Calculations on Lu2CCl2 (space group R-3m) with optB88-vdW yield an atomic volume of 20 Å³ per atom.
With DFT-PBEsol, we obtain for RuPdP (space group F-43m) a C44 of 59.88 GPa, an isotropically averaged Drude plasma energy of 6.268 eV, a direction-averaged ρλ of 9.571 10⁻¹⁶ Ω m², a polycrystalline Poisson's ratio ν (Hill average) of 0.326, an isotropic aggregate VP of 6.202 km/s and a polycrystalline shear wave velocity of 3.153 km/s.
With DFT-r2SCAN, we obtain for Sr2RuGa (space group R3m) (ε_biax = +1.5% in the (0001) plane) a unit-cell edge length a of 4.336 angstrom, a volumetric mass density of 4.265 g cm⁻³, an average nearest-neighbor distance of 2.879 angstrom, a shortest Ru–neighbor distance in the first coordination shell of 2.504 angstrom, a first-shell Ru bond distance (max.) of 2.504 angstrom and a strain along the (0001) plane normal of -0.795 %.
Calculations on LiIn2SbTe2 (space group I-4m2) with DFT-r2SCAN yield a volumetric mass density of 5.004 g cm⁻³, an average nearest-neighbor distance of 2.788 angstrom, a unit-cell edge length a of 4.577 angstrom, a c lattice constant of 19.44 angstrom and an average Li-site bond length (4 nearest neighbors) of 2.758 angstrom.
With DFT-r2SCAN, we obtain for MgScSi2 (space group P4/mmm) (constrained to the MgScGe2 lattice) (remark: without LO-TO splitting) a maximum zone-center phonon frequency (no LO-TO splitting) of 277 cm^-1.
Calculations on Y3Ru2Au (space group P4/mmm) (+1.5% uniaxial strain along [100]) with PET-OMAD-S (machine-learned potential) yield an atomic volume of 20 Å³ per atom.
Calculations on NaLaLi2Cl6 (space group R3) with DFT-r2SCAN yield an ω_max(Γ) of the simulation cell of 271.8 cm^-1.
Calculations on WTi3SSe7 (space group P3m1) with rVV10 (remark: without LO-TO splitting) yield a maximum zone-center phonon frequency (no LO-TO splitting) of 341 cm^-1.
With CHGNet 0.3.0+D3(BJ) (machine-learned potential), we obtain for Rb3CrO3F3 (space group R3) a C11 of 32.04 GPa, a C12 of 31.90 GPa, a C13 of 21.77 GPa, a C33 of 39.21 GPa and a C44 of 9.62 GPa.
Calculations on Mg4TiSiO8 (space group F-43m) with SCAN+rVV10 yield an atomic volume of 10 Å³ per atom.
With DFT-r2SCAN, we obtain for double perovskite strontium aluminum tantalate (space group Fm-3m) a unit-cell edge length a of 7.787 angstrom, a volumetric mass density of 6.741 g cm⁻³ and an average nearest-neighbor distance of 2.088 angstrom. In the lab, Sr2AlTaO6 (Fm-3m) shows a = 7.795 Å (polycrystal).
With MACE-MPA-0 (machine-learned potential), we obtain for SnPb4SeTe4 (space group C2/m) (under uniaxial strain of -1% in the [001] direction) an atomic volume of 34 Å³ per atom.
Calculations on AgB (space group P-3m1) (constrained to the PtB lattice) with DFT-r2SCAN yield a calculated electronic band gap of 0.0 eV.
Calculations on ZnCdGa4O8 (space group C2/m) with r2SCAN+D3(BJ)-ATM yield an atomic volume of 11 Å³ per atom.
With HSE03, we obtain for Ba3PtAu2As3 (space group R32) (remark: without LO-TO splitting) a maximum zone-center phonon frequency (no LO-TO splitting) of 201 cm^-1.
With DFT-PBEsol, we obtain for In2GaP2Sb (space group P3m1) a density of states within about 0.2 eV of the Fermi energy of 0.107 states/eV per atom, an arithmetic mean of the Voigt and Reuss shear moduli of 26.94 GPa, an E_VRH of 69.97 GPa, a C11 of 93.37 GPa, a C12 of 40.75 GPa and a C13 of 34.10 GPa.
Calculations on Zn2SSe (space group P-4m2) (at 1.5 GPa) with DFT-HSE06 yield a calculated electronic band gap of 2.8 eV.
With DFT-r2SCAN, we obtain for SrAcGaO4 (space group I4mm) a calculated direct gap Eg,dir of 4.106 eV.
With DFT-r2SCAN, we obtain for Sc2O2Se (space group P-3m1) a calculated direct gap Eg,dir of 2.446 eV.
Calculations on Rb4KH5 (space group R-3m) with TM yield a calculated electronic band gap of 2.9 eV.
With PBEsol+D3, we obtain for β-cristobalite-type germanium oxide (space group I-42d) a calculated direct gap Eg,dir of 4.113 eV. Experiment gives GeO2 (rutile, P42/mnm) a band gap of 4.6 eV.
With DFT-HSE06, we obtain for Bi2Ti4O11 (space group C2/m) a mean separation ⟨d⟩ between bismuth and its 5 closest neighbors of 2.345 angstrom.
With PET-OMat-S (machine-learned potential), we obtain for Ti4FeNi (space group P4/mmm) an arithmetic mean of the Voigt and Reuss shear moduli of 60.32 GPa, an E_VRH of 158.2 GPa, a C11 of 245.8 GPa, a C12 of 83.04 GPa, a C13 of 103.8 GPa and a C33 of 190.5 GPa.
Calculations on TaMoSi2 (space group Pmm2) with PET-MAD-S 1.6 (machine-learned potential) (remark: doubtful: it relaxed to a cell whose proportions differ from the given one's by over 8%) yield a bulk modulus K of 185 GPa.